With DFT (PBE), we obtain for a sheet of WSeTe a hole eff. mass (directional harmonic avg.) of 0.526 m₀.
Calculations on monoclinic Hf3ZrS5Se3 in Cm, No. 8 (+1% biaxial strain in the (100) plane) with r2SCAN+D3(BJ) yield a V/N of 24.0 Å³ per atom.
Calculations on T′-lanthanum cuprate in I4/mmm, No. 139 with DFT (PBEsol) (remark: doubtful) yield an average DOS within approximately ±0.2 eV of the Fermi level of 0.126 states/eV per atom.
Calculations on tetragonal InAgTe2 in P-421m, No. 113 (+4.5% biaxial strain in the (100) plane) with DFT (PBE) yield a V/N of 30.8 Å³ per atom. When unstrained InAgTe2 (I-42d) is measured, the volume is 33.02 Å³/atom (diffraction).
With DFT (PBE), we obtain for monoclinic Hf2ZrTi2N5 in Cm, No. 8 (+2.4% biaxial strain in the (010) plane) a d_max from N to its first coordination shell of 2.347 Å and a strain along the (010) plane normal of -1.075 %.
With GFN1-xTB (tight binding), we obtain for monoclinic Si7Ge4Sn3 in Cm, No. 8 a V/N of 24.5 Å³ per atom.
Calculations on rhombohedral BaHgSe2 in R-3m, No. 166 with DFT (PBE) yield a hole eff. mass (directional harmonic avg.) of 0.758 m₀, a GH of 3.04 GPa, a VRH Young's modulus of 8.69 GPa, a single-crystal elastic constant C11 of 22.29 GPa and a single-crystal elastic constant C12 of 16.09 GPa.
Calculations on diamond cubic silicon in Fd-3m, No. 227 with CHGNet 0.3.0 (machine-learned potential) yield a V/N of 20.4 Å³ per atom. When Si (Fd-3m) is measured, the volume is 20.02 Å³/atom (diffraction).
Calculations on tetragonal GeSi7 in P-4m2, No. 115 with DFT (PBE) yield a V/N of 20.9 Å³ per atom.
With PET-MAD-S 1.6 (machine-learned potential), we obtain for In3GaP4 in Amm2 (+1.5% biaxial strain in the (001) plane) an energy difference ΔE with respect to the unstrained lattice of 3.026 meV atom⁻¹ and an average in-plane normal stress (+ tensile, − compressive) of 1.315 GPa.
Calculations on orthorhombic YAlO3 (yttrium orthoaluminate) in Imma, No. 74 (-2% biaxial strain in the (001) plane) with GLLB-SC yield an electron effective mass of 0.84 m₀.
With DFT (PBE), we obtain for cubic SnS2 (tin disulfide) in Pa-3, No. 205 a lowest zone-center optical phonon frequency (negative if imaginary) of -43.03 cm-1.
With MACE-MPA-0 (machine-learned potential), we obtain for PbSi3C4 in P3m1 an incompressibility of 186 GPa.
Calculations on trigonal WMoS2Te2 in P3m1, No. 156 (at 2 GPa) with rev-vdW-DF2 yield a V/N of 20.6 Å³ per atom.
Calculations on rhombohedral CdCl2 (cadmium chloride) in R-3m, No. 166 (+2% biaxial strain in the (0001) plane) with MACE-MPA-0+D3(BJ) (machine-learned potential) yield a V/N of 25.4 Å³ per atom. Experiment gives unstrained CdCl2 (R-3m) a volume of 24.94 Å³/atom (diffraction).
Calculations on tetragonal tungsten disilicide in I4/mmm, No. 139 (-3% uniaxial strain along [100], other dimensions held) with DFT (PBEsol) yield a lowest zone-center optical phonon frequency (negative if imaginary) of 280.3 cm-1.
Calculations on orthorhombic Hg3SeTe2 in Imm2, No. 44 (on the lattice of Cd3SeTe2) with PET-MAD-S 1.6 (machine-learned potential) yield a GH of 11.54 GPa, a VRH Young's modulus of 31.84 GPa, a ν_VRH of 0.379, a longitudinal acoustic velocity (polycrystalline average) of 2.748 km/s, a transverse sound velocity vt of the polycrystalline aggregate of 1.213 km/s and a Debye temperature from elastic constants of 127.1 K.
Calculations on tetragonal NbO2 (niobium dioxide) in P42/mnm, No. 136 (on the lattice of RuO2) with DFT (PBE) yield a mean nearest-neighbour distance of 1.942 Å and an average Nb-site bond length (6 nearest neighbors) of 1.982 Å.
With r2SCAN meta-GGA, we obtain for monoclinic Y3Sc2In3N8 in Cm, No. 8 (+2% biaxial strain in the (010) plane) an energy difference ΔE with respect to the unstrained lattice of 11.79 meV atom⁻¹ and an average in-plane normal stress (+ tensile, − compressive) of 7.306 GPa.
With DFT (PBEsol), we obtain for cubic TiAl12 in Im-3, No. 204 a V/N of 16.8 Å³ per atom.
Calculations on tetragonal Mg3SSe2 in I-4m2, No. 119 with PET-OMat-S (machine-learned potential) yield a GH of 16.55 GPa, a VRH Young's modulus of 44.52 GPa, a single-crystal elastic constant C11 of 75.22 GPa, a single-crystal elastic constant C12 of 27.56 GPa, a single-crystal elastic constant C13 of 41.28 GPa and a single-crystal elastic constant C33 of 60.28 GPa.
Calculations on hexagonal MgTe (magnesium telluride) in P63mc, No. 186 with DFT (PBEsol) yield a theoretical density of 3.784 g cm⁻³, a mean nearest-neighbour distance of 2.786 Å, a unit-cell parameter a of 4.555 Å, a c-axis length of 14.84 Å and an average Mg-site bond length (4 nearest neighbors) of 2.787 Å. In the lab, MgTe (wurtzite, P63mc) shows a density of 3.85 g/cm³.
Calculations on monoclinic WGeSn in C2/m, No. 12 with r2SCAN+SOC yield a computed VBM–CBM gap of 0.00 eV.
Calculations on monoclinic ScGaInAlO6 in Cm, No. 8 (+1.6% uniaxial strain along [010], other dimensions held) with DFT (PBE) (remark: doubtful) yield a hole eff. mass (directional harmonic avg.) of 2.041 m₀.
Calculations on rutile manganese(II) fluoride with DFT (PBE) yield a V/N of 13.5 Å³ per atom. Measurements on MnF2 (P42/mnm) find a volume of 13.11 Å³/atom (diffraction).
Calculations on Pb2ZrTiO6 in P4mm with DFT (PBE) yield a theoretical density of 7.529 g cm⁻³, a mean nearest-neighbour distance of 2.042 Å, a unit-cell parameter a of 5.660 Å, a c-axis length of 4.471 Å and a closest interatomic contact involving lead of 2.528 Å.
With DFT (PBEsol), we obtain for cubic perovskite BaMoO3 an incompressibility of 198 GPa.
Calculations on cubic ZnCNi3 in Pm-3m, No. 221 with DFT (PBE) yield an average DOS within approximately ±0.2 eV of the Fermi level of 0.826 states/eV per atom, a GH of 60.95 GPa, a VRH Young's modulus of 166.2 GPa, a single-crystal elastic constant C11 of 359.4 GPa, a single-crystal elastic constant C12 of 125.1 GPa and a single-crystal elastic constant C44 of 38.09 GPa.
With DFT (PBE), we obtain for tetragonal CoIr2Si6 in I4/mmm, No. 139 (remark: without LO-TO splitting) an ω_max(Γ) of 385 cm-1.
Calculations on orthorhombic Pb2TiVS6 in Pmm2, No. 25 (+1.6% biaxial strain in the (001) plane) with DFT (PBEsol) yield a net magnetization of 0.10 μ_B/atom.
With DFT (PBEsol), we obtain for Pb3CdSe4 in C2/m (+3% biaxial strain in the (100) plane, other dimensions held) (remark: doubtful) a hole eff. mass (directional harmonic avg.) of 0.242 m₀.
Calculations on cubic LiAg3O2 in Pn-3m, No. 224 (on the lattice of Na3LiO2) with DFT-LDA yield an average DOS within approximately ±0.4 eV of the Fermi level of 0.520 states/eV per atom.